BaCuSb (P-6m2) by rSCAN -> calculated band gap 0.00 eV
CsRbAlGaS4 (C2) by HSE06 hybrid DFT -> calculated band gap 4.25 eV
Cu2InGaSe2Te2 (C2), +1.5% biaxial strain in the (001) plane by DFT (PBEsol) -> energy relative to the unstrained cell 3.599 meV/atom, mean in-plane stress, positive in tension 1.507 GPa
TeO3 (R-3c) by DD-PBE0 -> calculated band gap 3.20 eV; vs experimental value: band gap = 3.25 eV (VF3-type rhombohedral (phase I, beta-TeO3), powder)
LiNbO3-type MgTiO3 (R3c) by SG4 -> mean electronic relative permittivity 5.116, long-wavelength refractive index (mean over directions) 2.262, birefringence (extraordinary less ordinary index) -0.120; vs experimental value: MgTiO3 (geikielite (hexagonal), R-3): refractive index = 2.19 (mean index)
ZnO (P3m1), -1.2% biaxial strain in the (0001) plane by DD-RSH-CAM -> calculated band gap 3.81 eV; vs experimental value: unstrained ZnO (phase not stated): band gap = 3.2 eV (probably optical gap)
antiperovskite Ca3SnO, +1.5% biaxial strain in the (111) plane by B1WC -> calculated smallest direct gap 0.611 eV, energy relative to the unstrained cell 4.066 meV/atom, mean in-plane stress, positive in tension 2.172 GPa
Sc5Ga3N8 (P4mm) by r2SCAN meta-GGA (remark: doubtful) -> mean electron effective mass 0.30 m_e